Crystal	Space group	System	observed	Theory	Remark	Result
BaMnBiSb	No. 44	-	-	r²SCAN	-	volume 32.2 Å³ per atom
Bi2O(SO4)Cl2	No. 15	-	-	r²SCAN	-	net magnetic moment 0.00 μB per atom
Ca3Si4	P-3m1	-	-	r²SCAN	-	net magnetic moment 0.00 μB per atom
silver antimony telluride (AgSbTe2)	No. 227	-	AgSbTe2 (Fm-3m): formation enthalpy = -44.5 kJ/mol (298 K, EMF)	r²SCAN	-	formation energy -0.10 eV per atom
CaEuPt2	No. 63	-	-	r²SCAN	-	density 10.22 g/cm³; energy above competing phases 50 meV/atom; cohesive energy 4.86 eV/atom; states at Fermi level 0.76 per eV per atom
RbMnCrF6	No. 216	-	RbMnCrF6 (cubic, Fd-3m): density = 3.76 g/cm³ (pycnometry)	GGA-PBE	-	density 3.73 g/cm³; energy above competing phases 9 meV/atom; cohesive energy 4.36 eV/atom
LuCo2B2	I4/mmm	-	-	r²SCAN	-	formation energy -0.54 eV per atom
cesium magnesium fluoride (CsMgF3)	No. 221	-	-	PBE0	-	volume 14.9 Å³ per atom
CsCuCl3	P-1	-	-	r2SCAN+rVV10	the magnetic order is undecided	lead of parallel spins over the best other order 0.0 meV per magnetic atom
LiMn3Te4	R-3m	-	-	r²SCAN	-	volume 24.4 Å³ per atom
SrPd3Si2	No. 74	-	-	r²SCAN	-	net magnetic moment 0.00 μB per atom
Ti4NiCd	No. 123	-	-	GGA-PBE	-	volume 16.6 Å³ per atom
Fe(OH)2F	No. 9	-	-	a study of an altermagnet's splitting in HSE06 (with r2SCAN's k-mesh correction)	-	mean altermagnetic splitting in HSE06 0.049 eV
Rb4AgAu4Zn	No. 12	-	-	r²SCAN	-	formation energy -0.20 eV per atom
Y8Si3I8	No. 166	-	-	GGA-PBE	-	net magnetic moment 0.00 μB per atom
CsCuH2	No. 15	compare: mixture	-	BEEF-vdW	-	formation energy in BEEF-vdW -0.115 eV per atom; spread of the formation energy over BEEF-vdW's ensemble 0.102 eV per atom; spread of the energy above the mixture of its competing phases 13 meV per atom; share of the ensemble in which it lies below the mixture of its competing phases 68 %
EuZnAlO4	R3m	-	-	r²SCAN	-	volume 12.3 Å³ per atom
Hg2GeS4	I-4	-	-	r2SCAN+rVV10	-	mass that the first step takes up as O2 5.3 %
TaCuAl	No. 63	-	-	r²SCAN	-	volume 14.3 Å³ per atom
S7O	Cc	-	-	r2SCAN+D4	-	volume 24.6 Å³ per atom
Cu2PdI4	No. 2	spin polarisation off	-	HSE06+D3	-	theoretical band gap 0.85 eV
RbPt4P	No. 2	spin polarisation off	-	r²SCAN	-	formation energy -0.31 eV per atom
Sr2NiWO6	I4/m	-	volume = 12.22 Å³/atom (diffraction)	r2SCAN+U	-	volume 12.3 Å³ per atom
Y2RhPd	No. 225	-	-	r²SCAN	-	net magnetic moment 0.00 μB per atom